formula & space group & case & theory & remark & result & experiment \\
\hline
NbRuNiCu & Pmmm & - & hybrid DFT (HSE06) & - & K$_{0}$ 228 GPa & - \\
TaB & Cmcm & -0.75% [001] uniaxial strain & CHGNet 0.3.0 (machine-learned potential) & - & atomic volume 11 Å³ per atom & unstrained TaB (Cmcm): volume = 11.21 Å³/atom (diffraction) \\
TiZrSnS$_{6}$ & Cm & biaxially strained by +1.6% in the (001) plane & DD-RSH-CAM & - & computed energy gap 1.5 eV & - \\
K$_{4}$ZnSb$_{2}$ & R$\bar{3}$m & biaxially strained by +2% in the (10$\bar{1}$0) plane & r2SCAN+D4 & - & strain energy 3.349 meV/atom; mean biaxial stress (tension positive) 0.614 GPa & - \\
BaSrPb & F$\bar{4}$3m & - & PET-OMAD-S (machine-learned potential) & - & formation energy from the elements -0.5 eV/atom & - \\
InB$_{3}$SbAs$_{3}$ & Pm & - & MACE-MPA-0 (machine-learned potential) & without LO-TO splitting & maximum zone-center phonon frequency (no LO-TO splitting) 431 cm-1 & - \\
BaAg2GeSSe3 & P1 & +2% uniaxial strain along [100], other dimensions held & PET-OMat-S (machine-learned potential) & - & strain energy 1.740 meV/atom; longitudinal stress in uniaxial tension (+) or compression (−) 0.978 GPa & - \\
AgAl & Cmme & - & DFT-PBEsol & doubtful & mean density of states in a window of roughly ±0.2 eV centred on E$_{F}$ 0.262 states/eV per atom & - \\
Ba$_{5}$Mg & P4/mmm & - & PET-OMat-S (machine-learned potential) & - & Voigt–Reuss–Hill shear modulus 5.94 GPa; Hill-averaged Young's modulus 14.71 GPa; single-crystal elastic constant C11 19.03 GPa; single-crystal elastic constant C12 2.73 GPa; single-crystal elastic constant C13 7.27 GPa; single-crystal elastic constant C33 12.20 GPa & - \\
TaPd & P4/nmm & +1.6% [100] uniaxial strain & hybrid DFT (HSE06) & - & mean density of states in a window of roughly ±0.2 eV centred on E$_{F}$ 0.371 states/eV per atom; average band velocity magnitude at E$_{F}$ 5.909 10⁵ m/s; strain energy 2.078 meV/atom; longitudinal stress in uniaxial tension (+) or compression (−) 2.398 GPa & - \\
SrMg$_{3}$Ga & Cmcm & - & PET-MAD-S 1.6 (machine-learned potential) & - & Debye temperature Θ$_{D}$ from the average sound velocity 210.6 K & - \\
TaSbO$_{5}$ & P4/n & - & DFT-PBEsol & - & single-crystal elastic constant C33 212.9 GPa; single-crystal elastic constant C44 41.27 GPa; maximum phonon frequency at Γ (simulation cell) 883.7 cm-1; Poisson's ratio (Voigt–Reuss–Hill average) 0.215; longitudinal sound speed in the polycrystalline material 4.210 km s⁻¹; polycrystalline transverse sound velocity 2.538 km s⁻¹ & - \\